{"compound": "ThRu3Si2", "space_group": "P6/mmm", "system": "+2% biaxial strain in the (11-20) plane", "method": "PET-OMat-S (machine-learned potential)", "mean atomic volume [Å³/atom]": 17.0}
{"compound": "trigonal ordered Mg0.25Zn0.75O", "space_group": "P3m1, trigonal", "system": "(11-20) plane strained biaxially by +2.4%", "method": "r2SCAN meta-GGA", "strain energy per atom [meV atom⁻¹]": 8.415, "mean in-plane stress σ_∥ (positive = tensile) [GPa]": 4.873}
{"compound": "orthorhombic ordered Hf0.5Zr0.5GeO4", "space_group": "C222, orthorhombic", "method": "SevenNet-l3i5 (machine-learned potential)", "mean atomic volume [Å³/atom]": 12.8}
{"compound": "AgBi2S3Br", "space_group": "P21/m", "method": "DFT (PBEsol)", "shortest bond length from Bi to its first coordination sphere [Å]": 2.597, "distance from bismuth to the furthest atom in its first coordination sphere [Å]": 3.250}
{"compound": "Pb2ZrTiO6", "space_group": "Pmm2", "method": "DFT (PBEsol)", "theoretical band-gap energy [eV]": 2.29}
{"compound": "orthorhombic InBPSb", "space_group": "Pmm2, orthorhombic", "method": "DFT (PBE)", "mean atomic volume [Å³/atom]": 22.0}
{"compound": "B20 NiSi", "space_group": "P213", "system": "-1.6% biaxial strain in the (001) plane", "experiment": "unstrained NiSi (Pnma): volume 12.15 Å³/atom (diffraction)", "method": "PET-MAD-S 1.6 (machine-learned potential)", "mean atomic volume [Å³/atom]": 11.2}
{"compound": "orthorhombic CdSbSnCl", "space_group": "Pmmn, orthorhombic", "method": "PET-OMAD-S (machine-learned potential)", "mean atomic volume [Å³/atom]": 26.0}